Calculated properties

1. Rh2 Y4 Zn1 (P4/mmm): DFT (r2SCAN) reflectance (λ = 450 nm) 40 %, reflectance (λ = 550 nm) 40 %, reflectance (λ = 633 nm) 55 %, reflectance (λ = 650 nm) 57 %
2. As2 Ga1 Ni7 Sb2 (I4/mmm): DFT (r2SCAN) Sb quadrupolar coupling magnitude 50.4 MHz, highest pure quadrupole resonance frequency of antimony 15.1 MHz, EFG Vzz (As) -8.57 ×10²¹ V/m², arsenic electric field gradient (EFG) asymmetry parameter 0.00, As quadrupolar coupling magnitude 64.5 MHz, highest pure quadrupole resonance frequency of arsenic 32.2 MHz
3. Au2 Na1 Sb2 (C2/m): r2SCAN+rVV10 plasma frequency 3.92 eV, RMS Fermi velocity 8.19 ×10⁵ m/s, ρλ 26.9 ×10⁻¹⁶ Ω m², ωp,min 2.57 eV, ωp,max 5.15 eV, electrical resistivity times electron mean free path (ρ·λ) for transport along the best axis 16.2 ×10⁻¹⁶ Ω m²
4. H1 I1 Se1 U1 (R3m): r2SCAN+rVV10 formation energy -1.1 eV atom⁻¹
5. Ag1 I3 Tl1 (P2_1/m): r2SCAN+rVV10 EFG Vzz (Tl) -8.99 ×10²¹ V/m², thallium electric field gradient (EFG) asymmetry parameter 0.20, EFG Vzz (Ag) 2.47 ×10²¹ V/m², silver electric field gradient (EFG) asymmetry parameter 0.74
6. Tl3Mn2Br2Cl5 (I4/mmm): r2SCAN+U+rVV10 shifted to the HSE06 gap ordinary-ray index of refraction at a wavelength of 589 nm 2.09, refractive index at 589 nm for light polarized along c 2.11
7. Ge1 Te6 Ti1 (C2/m): r2SCAN+rVV10 VB1–VB2 splitting 0.16 eV
8. Al2 Sb1 Zr5 (I4/mcm): DFT (r2SCAN) mean atomic volume 21 Å³ per atom
9. Au1 Ba1 In1 Sn2 (Imm2): DFT (r2SCAN) imaginary dielectric function ε2 (interband only) at 3 eV 14, imaginary dielectric function ε2 (interband only) at 5 eV 5.0
10. O1 Pt2 Y4 (P2_1/m): DFT (r2SCAN) unscreened Drude plasma frequency ħω_p 2.22 eV, minimum principal-axis bare plasma energy ħω_p,min 1.69 eV, lowest plasmon energy 11.19 eV, localized surface plasmon resonance quality factor −ε1/ε2 at 633 nm 0.41, percentage of solar radiation absorbed by an opaque slab 46 %, visible light transmittance of a 10 nm film 46 %
11. barium digermanate (Cmce): DFT (r2SCAN) EFG Vzz (Ba) 4.30 ×10²¹ V/m², barium electric field gradient (EFG) asymmetry parameter 0.43, Ba quadrupolar coupling magnitude 24.6 MHz, highest pure quadrupole resonance frequency of barium 12.6 MHz
12. As1 Nb1 Ru1 (Pnma): DFT (r2SCAN) (ρλ)_max (worst transport axis) 64.9 ×10⁻¹⁶ Ω m²
13. C18H12CrF6 (P-1): r2SCAN+rVV10 average Bader volume per Cr atom 9.3 Å3, average Bader volume per C atom 9.5 Å3, average Bader volume per H atom 6.5 Å3, average Bader volume per F atom 15.4 Å3
14. Al2 Ca3 N4 (P2_12_12_1): DFT (r2SCAN) mean atomic volume 14 Å³ per atom [experiment: volume = 13.71 Å³/atom (293 K, diffraction)]
15. As4 Ca3 (Fdd2): r2SCAN+rVV10 conduction-band effective mass 0.36 m₀
16. Au2 F8 Pd1 (C2/m): hybrid DFT (HSE06) calculated direct band gap 1.56 eV, bandgap calculated with spin–orbit coupling (SOC) 1.32 eV